Formula; Space group; Case; lab value; Method; Remark; Result
orthorhombic CdEuGeS4; Ama2; -; band gap = 2.5 eV; DFT (LDA); -; calculated band gap 0.19 eV
ferroelectric LiNbO3; R3c; -; C33 = 245 GPa (single crystal), C44 = 60 GPa (trigonal, 298 K), C66 = 72.8 GPa (single crystal, congruent composition); DFT-PBE; -; "c33 213 GPa; c44 45.4 GPa; c66 62.2 GPa"
tetragonal O4PY; -; -; -; DFT-HSE06; -; E_form -3.19 eV/atom
tetragonal BaLa2O5Zn; I4/mcm; -; -; B3LYP; -; ε_∞ 4.09
TbPO4; I41/amd; -; refractive index = 1.677 (at 589 nm, in the basal plane); DFT-PBE; of the electrons alone, at long wavelengths; "refractive index (RI) 1.82; birefringence 0.117"
monoclinic H3NaO6Se2; P21/c; -; -; revPBE+D3; -; "length of lattice vector a 5.801 Å; lattice constant b 4.788 Å; c lattice constant 11.693 Å; ∠(a, c) 118.37 deg"
hexagonal BiClTe; P63mc; geometry optimized at the r²SCAN+rVV10 level; band gap = 0.77 eV (an absorption edge that doping may raise slightly, at 5 K, by infrared transmission, on thin flakes); G0W0@r2SCAN; -; calculated band gap 2.13 eV
Lu5Ge3; P63/mcm; -; a = 8.24, c = 6.17 Å (hexagonal); DFT-PBEsol; -; "length of lattice vector a 8.195 Å; c lattice constant 6.121 Å"
orthorhombic Cr2O4Si; Fddd; -; -; MS2; -; E_form -2.14 eV/atom
SrHI3O9; P21/c; on the r2SCAN structure; -; G0W0@r2SCAN, plus r2SCAN's shift by spin-orbit coupling; -; calculated band gap 5.30 eV
cubic perovskite CaF3Rb; -; -; a = 4.45 Å (cubic perovskite); HSEsol; -; length of lattice vector a 4.421 Å
cubic BH4Rb; F-43m; -; -; LAK; -; length of lattice vector a 6.878 Å
delafossite CuLaO2; R-3m; -; -; PBEsol, harmonic, on the crystal relaxed again in that; -; ω_max(Γ) with LO-TO splitting 695 cm-1
chalcopyrite As2CdSi; I-42d; -; formation enthalpy = -74.5 kJ/mol; rVV10; -; E_form -0.09 eV/atom
monoclinic B3KO5; P21/c; -; -; DFT-PBE; -; "length of lattice vector a 9.529 Å; lattice constant b 6.727 Å; c lattice constant 21.356 Å; ∠(a, c) 94.02 deg"
B27 SiTi; -; -; -; PET-MAD (a learned potential that was trained on r2SCAN), at its own relaxed structure and not DFT's; -; mean atomic volume 14.8 Å³/atom
zinc-blende CuI; -; -; static permittivity = 6.5; r2SCAN+rVV10; -; static dielectric constant κ 6.9
1T-CrTe2; -; -; a = 3.782, c = 6.02 Å (single crystal, 120 K, single-crystal X-ray diffraction); r2SCANh; -; "length of lattice vector a 3.893 Å; c lattice constant 6.144 Å"
β-MnS; F-43m; -; volume = 21.95 Å³/atom (diffraction); r2SCANh; -; mean atomic volume 21.8 Å³/atom
calcite-type CMnO3; -; -; bulk modulus = 108 GPa (compression equation of state); r2SCAN+rVV10; -; compression modulus 115 GPa
B2 CoZr; Pm-3m; -; a = 3.194 Å (diffraction); DFT-PBEsol; -; length of lattice vector a 3.137 Å
CdP2Sn chalcopyrite; -; -; -; r2SCAN+rVV10; -; mean atomic volume 25.2 Å³/atom
ordoñezite (O6Sb2Zn); -; -; band gap = 3.38 eV (tri-rutile, single crystal, optical absorption); DFT-HSE06; -; calculated direct band gap 2.85 eV
monoclinic Cr5Se8Tl; C2/m; -; a = 18.699, b = 3.594, c = 8.942 Å (diffraction, on the paper's own axes); DFT-r2SCAN; -; "length of lattice vector a 18.949 Å; lattice constant b 3.665 Å; c lattice constant 9.089 Å; ∠(a, c) 105.32 deg"
cubic perovskite BaIrO3; -; -; -; DFT-PBEsol; -; E_form -1.59 eV/atom
hexagonal Bi5CsTi3; P6/mmm; -; -; AM05; -; total magnetic moment per atom 0.00 μ_B/atom
1T-Se2Zr; -; -; -; rev-vdW-DF2; -; E_form -1.37 eV/atom
Co2FeSi; Fm-3m; -; formation enthalpy = -154 kJ/mol, or -0.398 eV/atom (powder, 298 K, high-temperature direct synthesis calorimetry); r2SCANh; -; E_form -0.46 eV/atom
alpha-CdO4S; -; -; formation enthalpy = -926.17 kJ/mol, or -1.5999 eV/atom (298 K); BLYP; -; E_form -1.26 eV/atom
MoI2; Cmce; -; volume = 34.64 Å³/atom (diffraction); r2SCAN0; -; mean atomic volume 37.6 Å³/atom
monoclinic Mn3S12Sb4Sm2; C2/m; -; -; r2SCAN+D4; "in its own antiferromagnetic order; 4f moments left out"; total magnetic moment per atom 0.00 μ_B/atom
NiWO4; P2/c; -; formation enthalpy = -270.9 kcal/mol (298 K); vdW-DF-cx; -; E_form -1.75 eV/atom